{"formula": "Cd2GeO4", "sg": "I-42m", "expt.": "Cd2GeO4 (Pnma): volume = 13.54 Å³/atom (diffraction)", "xc": "DFT-HSE06", "cell volume per atom [Å3/atom]": 16.4}
{"formula": "defect stannite ZnIn2Se4", "xc": "PET-MAD-S 1.6 (machine-learned potential)", "κl,avg (300 K) [W/(m K)]": 5.677, "lattice thermal conductivity perpendicular to the c axis at 300 K [W/(m K)]": 5.561, "phonon thermal conductivity along the c-axis at 300 K [W/(m K)]": 5.909, "average κL at 300 K (isotopically pure) [W/(m K)]": 5.785}
{"formula": "monoclinic Ba2HgSOBr2", "sg": "#8", "xc": "mBEEF", "cell volume per atom [Å3/atom]": 32.6}
{"formula": "zinc-blende AlAs", "case": "-0.75% (110) biaxial strain", "expt.": "unstrained AlAs (F-43m): volume = 22.67 Å³/atom (diffraction)", "xc": "TM", "cell volume per atom [Å3/atom]": 22.4}
{"formula": "orthorhombic CuSiO3", "sg": "#51", "case": "uniaxially strained by +3% along [010]", "xc": "rev-vdW-DF2+U", "remark": "not the ground state", "largest on-site spin moment [Bohr magnetons]": 0.727}
{"formula": "SrAg2O2", "sg": "I41/amd", "xc": "DFT-PBEsol", "one-third of the trace of the high-frequency dielectric tensor": 6.280, "orientationally averaged refractive index in the long-wavelength limit": 2.506}
{"formula": "CuCl3", "sg": "C2/m", "case": "-1.2% uniaxial strain along [001]", "xc": "HSE06+D3(BJ)", "largest on-site spin moment [Bohr magnetons]": 0.776}
{"formula": "orthorhombic GaIn3N4", "sg": "#31", "xc": "DFT-r2SCAN", "cell volume per atom [Å3/atom]": 14.4}
{"formula": "trigonal SrLuZn2Si2", "sg": "#164", "xc": "DFT-PBEsol", "ρ(300 K) [uOhm cm]": 42.4}
{"formula": "trigonal NiRe2O8", "sg": "#164", "case": "+1% (0001) biaxial strain", "xc": "r2SCAN+rVV10", "lowest Γ-point phonon frequency excluding acoustic modes (imaginary reported as negative) [cm⁻¹]": -27.64}
{"formula": "NiAs-type BaO", "sg": "#194", "case": "uniaxially strained by -1.2% along [1-100]", "expt.": "unstrained BaO (Fm-3m): band gap = 4.2 eV (single crystal)", "xc": "B3LYP", "calculated energy gap [eV]": 4.21}
{"formula": "orthorhombic Ca2Mn4N2AsP", "sg": "#38", "xc": "DFT-r2SCAN", "remark": "not the ground state", "calculated energy gap [eV]": 0.00}
{"formula": "cubic Mg4SiGeO8", "sg": "#216", "xc": "DFT-r2SCAN", "calculated min. direct gap [eV]": 4.841}
{"formula": "monoclinic Na2Ga2Se3Te", "sg": "#5", "case": "using the Ag2Ga2Se3Te cell parameters", "xc": "PET-OMat-S (machine-learned potential)", "lowest Γ-point phonon frequency excluding acoustic modes (imaginary reported as negative) [cm⁻¹]": 24.75}
{"formula": "YGaH6", "sg": "R-3m", "case": "+2% biaxial strain in the (0001) plane, other dimensions held", "xc": "DFT-HSE06", "calculated energy gap [eV]": 0.00}
{"formula": "hexagonal NaAlPH", "sg": "#186", "xc": "DFT-r2SCAN", "cell volume per atom [Å3/atom]": 17.2}
{"formula": "orthorhombic Ag2ScF5", "sg": "#71", "case": "pressurized to 3 GPa", "xc": "DFT-PBEsol", "static k value": 9.8}
{"formula": "CsYSnCl6", "sg": "P312", "xc": "mBEEF", "cell volume per atom [Å3/atom]": 37.8}
{"formula": "orthorhombic Sc3Zr3Ru3Cu2Pt", "sg": "#44", "xc": "DFT-r2SCAN", "density of states within about 0.4 eV of the Fermi energy [states/eV per atom]": 0.607, "modulus of rigidity (Hill average) [GPa]": 45.91, "Young's modulus (Voigt–Reuss–Hill average) [GPa]": 125.0, "maximum zone-centre phonon frequency ω_max of the modelled cell [cm⁻¹]": 268.5, "energy relative to the composition-weighted average of ScZrRuPt and ScZrRuCu in their F-43m forms [meV atom⁻¹]": -5.934, "ν_VRH": 0.361}
{"formula": "rhombohedral Ga7P3As3Sb", "sg": "#160", "case": "uniaxially strained by -1.2% along [0001]", "xc": "DFT-r2SCAN", "mean lateral strain ε_lat [%]": 0.223}
{"formula": "monoclinic PbCu2SiSe2Te2", "sg": "#5", "xc": "vdW-DF3-opt2", "cell volume per atom [Å3/atom]": 24.9}
{"formula": "monoclinic In2Sn", "sg": "#12", "xc": "HSEsol", "remark": "doubtful: it relaxed to a cell whose proportions differ from the given one's by over 8%", "cell volume per atom [Å3/atom]": 25.7}
{"formula": "Ga3AlN4", "sg": "I-42m", "case": "+2.4% biaxial strain in the (001) plane, other dimensions held", "expt.": "Ga3AlN4 (alloy, P63mc): band gap = 3.95 eV (film, 106 nm, 300 K, spectroscopic ellipsometry)", "xc": "DD-RSH-CAM", "calculated min. direct gap [eV]": 3.595}
{"formula": "cubic Fe", "sg": "#225", "xc": "LAK", "remark": "doubtful", "density of states within about 0.4 eV of the Fermi energy [states/eV per atom]": 1.678}